DFT results

compound	symmetry	case	functional	remark	volume per atom [Å^3/atom]	experimental value
AgCoNi	No. 156	-	rSCAN	doubtful	13.0	-
orthorhombic perovskite rubidium niobate	-	-1.2% uniaxial strain parallel to [001]	PET-OMat-S (machine-learned potential)	-	14.5	unstrained RbNbO3 (Amm2): volume = 13.63 Å³/atom (300 K, diffraction)
ordered Ta0.5Nb0.5N	No. 187	-	optB88-vdW	-	11.0	-
PbHgI4	R-3m	-	r²SCAN+rVV10	-	39.1	-
ZnO (zinc oxide)	No. 123	+2.4% (001) biaxial strain	rVV10	-	15.1	unstrained ZnO (P63mc): volume = 11.90 Å³/atom (293 K, diffraction)
AgKO4Sc2	No. 12	-	DFT-PBEsol	-	13.1	-
NbReS2Se2	No. 8	-	rev-vdW-DF2	-	19.7	-
MoN2Ti	No. 187	under 6 GPa	PET-OMat-S (machine-learned potential)	-	9.7	-
L10 FeNi	-	+1.6% uniaxial strain parallel to [001]	EAM (force field)	-	11.4	unstrained FeNi (P4/mmm): volume = 11.49 Å³/atom (diffraction)
CrBC	P-6m2	-	PET-OMat-S (machine-learned potential)	-	7.8	-
ordered NbS1.5Se0.5	No. 156	-	GFN1-xTB (tight binding)	-	16.5	-
rutile magnesium fluoride	-	-0.5% (001) biaxial strain	PBE+D3(BJ)	-	11.0	unstrained MgF2 (P42/mnm): volume = 10.73 Å³/atom (diffraction)
4H-germanium	No. 194	-	DFT-PBEsol	-	23.2	Ge (Fd-3m): volume = 22.64 Å³/atom (298 K, diffraction)
GeMo	No. 191	-	PET-OMat-S (machine-learned potential)	-	18.3	-
ordered Sn0.75Si0.25	No. 156	-	rVV10	-	32.4	-
GePt3Si3Zr	No. 6	-	DFT-PBEsol	-	15.8	-
ordered MgS0.5Se0.5	No. 115	-	vdW-DF2	-	26.2	-
AlAs2Ga2P	No. 44	+2.4% uniaxial strain parallel to [001]	GFN1-xTB (tight binding)	-	22.9	-
L11 PtPd	R-3m	-2% biaxial strain in the (0001) plane	MS2	-	14.4	-
HgPbSTe	No. 160	-	MACE-MPA-0 (machine-learned potential)	-	36.1	-
ordered Hf0.5Ti0.5C	No. 123	-	MACE-MPA-0 (machine-learned potential)	-	11.6	-
FeMnV2	No. 123	-	vdW-DF-cx	-	11.5	-
HfMoN2	No. 187	+1% (0001) biaxial strain	DFT-PBE	-	11.0	-
B3CrFe2	No. 38	-	MACE-MPA-0 (machine-learned potential)	-	8.0	-
TaZn2	No. 194	-	PET-MAD-S 1.6 (machine-learned potential)	-	14.5	-
MgCd2Zn3O6	P3m1	-1% biaxial strain in the (0001) plane	DFT (LDA)	-	12.4	-
Pt2Si (diplatinum silicide)	No. 194	under 12 GPa	DFT-PBEsol	-	13.8	Pt2Si (I4/mmm) at ambient pressure: volume = 15.49 Å³/atom (diffraction)
MgZnO2	P-4m2	-0.5% biaxial strain in the (001) plane	PET-MAD-S 1.6 (machine-learned potential)	-	11.8	-
NbO4V	No. 65	-1% (100) biaxial strain	DFT-PBE	-	11.0	-
CNNbTa	No. 187	-	DFT-PBEsol	-	10.9	-
HfRu3	Pm-3m	-	DFT-PBE	-	15.4	-
PdPtRu3Si5	No. 99	-	DFT (r2SCAN)	-	13.1	-